Calculations on a freestanding sheet of MoNbSe₃Te (space group Pmn2₁) (3-layer slab) with rVV10 yield a computed band gap of 0.00 eV.
With SOGGA, we obtain for the (100) surface plane of Ni₅Co₄ (space group I4/mmm) (3.7 Å thick film) a computed band gap of 0.00 eV.
With LDA, we obtain for the (101) surface of RbCaCl3 (space group P4/mbm) (8.7 Å film) a computed band gap of 4.34 eV.
Calculations on the (110) surface plane of In₄Cu₂Sr₃ (space group C2/m) (17.2 Å thick film) with HSE06 yield a computed band gap of 0.00 eV.
With PBEsol, we obtain for the (101) surface of Ru4CuAl5 (space group P4/m) (11.0 Å film) a computed band gap of 0.00 eV.
With PBEsol, we obtain for the (010) surface plane of PdHf₂Si₂ (space group C2/m) (7.8 Å thick film) a computed band gap of 0.00 eV.
Calculations on the (100) surface plane of Mo₈WNb₂ (space group C2/m) (7.8 Å thick film) with r2SCAN yield a computed band gap of 0.00 eV.
Experimentally, bulk AlCo (Pm-3m) has a band gap of 0 eV (metallic, no gap). Calculations on the (11-20) surface plane of AlCo (space group P3m1) (6.7 Å thick film) with HSE03 yield a computed band gap of 0.00 eV.
Calculations on a freestanding sheet of TiAsS₄ (space group P2/m) (2-layer slab) with HSE06+D3(BJ) yield a computed band gap of 0.00 eV.
Calculations on the (100) surface of MgCd2SSe2 (space group Cmc21) (6.3 Å film) with r2SCAN yield a computed band gap of 2.66 eV.
With r2SCAN, we obtain for ordered Hf₀.₅Zr₀.₅Ta₀.₇₅Nb₀.₂₅Sn (space group C2) a computed band gap of 0.00 eV.
Calculations on V2AlFe5 (space group C222) with r2SCAN (remark: doubtful) yield a computed band gap of 0.00 eV.
Calculations on AlNiPdHf (space group P-6m2) with HSE06 yield a computed band gap of 0.00 eV.
With BEEF-vdW, we obtain for the (001) surface of CrB4 (space group Pnnm) (5.7 Å film) a computed band gap of 0.00 eV.
Calculations on Zn₄PdAg₃Ba₂ (space group C222) with HSE06 yield a computed band gap of 0.00 eV.
With HSE12s+SOC, we obtain for VNbS₅ (space group P2₁/m) a computed band gap of 0.00 eV.
Calculations on a film, in (100) orientation, of TaBa₂As₃ (thickness ≈ 13 Å, indices referred to the ordered cell, P substituted for the outermost As) with HSEsol yield a computed band gap of 0.00 eV.
Calculations on the (11-20) surface plane of In₄CuPt₂ (space group R-3m) (10.7 Å thick film) with HSE06 yield a computed band gap of 0.00 eV.
With r²SCAN0, we obtain for InBiO₃ (space group Pnma) a computed band gap of 4.70 eV.
Calculations on the (111) surface of Sr2RuH6 (space group Fm-3m) (13.0 Å film) with HSE06 yield a computed band gap of 3.39 eV.
With HSE06, we obtain for the (100) surface of SrZn3 (space group Pmmn) (4.3 Å film) a computed band gap of 0.00 eV.
Calculations on the (100) surface plane of Au₂EuGe₂ (space group I4/mmm) (4.4 Å thick film) with HSE06 yield a computed band gap of 0.00 eV.
With DD-r²SCANH, we obtain for ordered Sc₀.₅In₀.₅N (space group Pmc2₁) a computed band gap of 3.11 eV.
Calculations on the (110) surface plane of HfFe₂F₈ (space group I-42m) (7.0 Å thick film) with HSE06 yield a computed band gap of 3.95 eV.
Calculations on the (110) surface of MnN (space group I4/m) (15.8 Å film) with HSE12 (remark: doubtful) yield a computed band gap of 0.31 eV.
With MS0, we obtain for the (10-10) surface of K2Pb2Ge2O7 (space group P-3) (15.0 Å film) a computed band gap of 2.76 eV.
Calculations on Al₈CuRh₂ (space group C2/m) with AM05 yield a computed band gap of 0.00 eV.
Experimentally, WS2 (P63/mmc) has a band gap of 1.35 eV (2H). With rev-vdW-DF2, we obtain for 2H-WS2 (space group P63/mmc) a computed band gap of 0.96 eV.
Calculations on Ni₈Te (space group I4/mmm) with PBEsol+DMFT yield a computed band gap of 0.00 eV.
With vdW-DF3-opt2, we obtain for TaHfSe (space group P4/nmm) a computed band gap of 0.00 eV.
With HSE06, we obtain for a film, in (10-10) orientation, of InRuLa₃ (thickness ≈ 13 Å, indices referred to the ordered cell, Sc substituted for the outermost La) a computed band gap of 0.00 eV.
Calculations on ordered LaTe₀.₇₅S₁.₂₅ (space group P2) with PBEsol yield a computed band gap of 0.00 eV.